Computed values

1. W2Ru5Cu [Amm2]: GGA-PBEsol volume 13.6 Å³/atom
2. Zn₃CdGe₄As₆Sb₂ [P1]: SevenNet-0 (machine-learned potential) shear modulus (Hill average) 10.00 GPa, Young's modulus (Hill average) 28.07 GPa, Poisson's ratio (Hill average) 0.403, longitudinal speed of sound in a polycrystal 3.420 km/s, transverse speed of sound in a polycrystal 1.379 km/s, elastic Debye temperature 158.0 K
3. A15 V₃Pd: r²SCAN volume 13.7 Å³/atom; vs measured: volume = 14.07 Å³/atom (diffraction)
4. AgTi₇ [Fm3̄m]: EAM (force field) volume 18.0 Å³/atom
5. Zr₄S₂Se₅Te [P3m1]: r²SCAN+D3(BJ) reflectance at 589 nm 38.55 %, refractive index at 589 nm 3.656, extinction coefficient at 589 nm 1.456, refractive index at 193 nm 1.714, extinction coefficient at 193 nm 1.950
6. SbScO3 [R3m]: HSE theoretical smallest direct gap 4.782 eV, median energy of the optical transitions 8.791 eV
7. Mg5MnPt6 [Immm]: GGA-PBEsol (remark: not the ground state) volume 15.1 Å³/atom
8. BaAlBr₆ [Fm3̄m], lattice fixed to that of CaAlBr₆: r²SCAN-L density of states within about 0.2 eV of the Fermi level 1.042 states/eV per atom